Computed values

## GeSe (space group I4/m)
rVV10 results
frequency of the lowest Γ-point optical mode (negative values denote imaginary frequencies): 30.05 cm-1

## MoSi2-type Ti2Pd (space group I4/mmm), uniaxial strain ε = -0.75% along [100]
HSE results
calculated band-gap energy: 0.00 eV

## Cs2Ca2AsP (space group P4mm)
PET-OMAD-S (machine-learned potential) results
elastic modulus C44: 7.34 GPa
polycrystalline Poisson's ratio ν (Hill average): 0.278
speed of sound (longitudinal, polycrystalline): 3.259 km s⁻¹
polycrystalline shear wave velocity: 1.806 km s⁻¹
ΘD (elastic): 183.8 K

## In5ScN6 (space group P31m)
r²SCAN results
orientationally averaged effective hole mass (harmonic average): 0.424 m_0

## Hf3ZrCN2 (space group I4mm)
GGA-PBEsol results
bulk modulus K: 224 GPa

## TaRh (space group P21/m)
r²SCAN results
electron-phonon coupling parameter: 0.621
electron MFP at 300 K: 5.308 nm

## VZn3 (space group Fmmm)
GGA-PBEsol results
magnetic moment per atom: 0.55 μ_B/atom

## CdZnSSe (space group P3m1), (0001) biaxial strain, ε = -2.4%
r²SCAN results
average volume per atom: 23.3 Å3/atom

## Ir3CuAl4 (space group P4/mmm)
SevenNet-0 (machine-learned potential) results
shear modulus (VRH average): 27.68 GPa
polycrystalline Young's modulus (Hill): 79.00 GPa
elastic modulus C11: 209.2 GPa
elastic modulus C12: 181.0 GPa
elastic modulus C13: 166.0 GPa
elastic modulus C33: 190.9 GPa

## Cd2Mg2SeS3 (space group C2)
GGA-PBEsol results
orientationally averaged effective hole mass (harmonic average): 0.496 m_0
shear modulus (VRH average): 17.01 GPa
polycrystalline Young's modulus (Hill): 46.39 GPa
polycrystalline Poisson's ratio ν (Hill average): 0.363
speed of sound (longitudinal, polycrystalline): 4.557 km s⁻¹

## Cu2Au7 (space group P-31m)
HSE results
N(E) within ~0.4 eV of EF: 0.219 states/eV per atom
shear modulus (VRH average): 18.99 GPa
polycrystalline Young's modulus (Hill): 54.54 GPa
elastic modulus C11: 170.1 GPa
elastic modulus C12: 136.1 GPa
elastic modulus C13: 115.4 GPa

## Ta3W3Li4 (space group Amm2)
GGA-PBEsol results
N(E) within ~0.4 eV of EF: 0.815 states/eV per atom
Γ-point frequency of the computational cell's topmost phonon branch: 416.5 cm-1

## Al4BNAs4 (space group R3m), in the Al4BNP4 lattice
PBEsol+D3(BJ) results
N(E) within ~0.2 eV of EF: 0.058 states/eV per atom

## Lu3RhNi2 (space group P4/mmm)
HSE12s results
calculated band-gap energy: 0.00 eV

## YSc2In3Te6 (space group C2/m)
r2SCAN+SOC results
average volume per atom: 31.9 Å3/atom

## ordered Sn0.2Si0.4Ge0.4 (space group Cm)
r²SCAN results
conduction-band effective mass: 0.24 m_0

## Ca3GaO (space group Pm-3m), -1.6% biaxial strain in the (001) plane
r2SCAN+rVV10 results
remark: doubtful: the k-mesh, or the interpolation on it, may be too coarse
average volume per atom: 21.3 Å3/atom

## LiSr2LaSe4 (space group P2/m)
HSE results
average volume per atom: 28.7 Å3/atom

## HfCo2Au (space group P4/mmm)
PET-OMat-S (machine-learned potential) results
average volume per atom: 14.4 Å3/atom

## Mg3Ga2O6 (space group R3m)
GGA-PBEsol results
bulk modulus K: 151 GPa

## HfGe5N8 (space group F-43m)
GGA-PBEsol results
bulk modulus K: 223 GPa

## Mg2Sb2S4BrCl (space group Cm)
GGA-PBEsol results
frequency of the lowest Γ-point optical mode (negative values denote imaginary frequencies): 46.87 cm-1
average high-frequency dielectric constant: 7.254
directionally averaged long-wavelength refractive index: 2.693

## InGa3P4 (space group R3m), on the lattice of InGa3As4
CAM-B3LYP results
calculated minimum direct band gap: 3.562 eV

## ordered In0.5Ga0.5N (space group P2/m)
vdW-DF-cx results
remark: doubtful: the gap is so narrow that the bands may be crossed or inverted
calculated minimum direct band gap: 0.482 eV
experimental value: In0.5Ga0.5N (alloy, wurtzite, P63mc): band gap 1.75 eV (film, 295 K, optical absorption)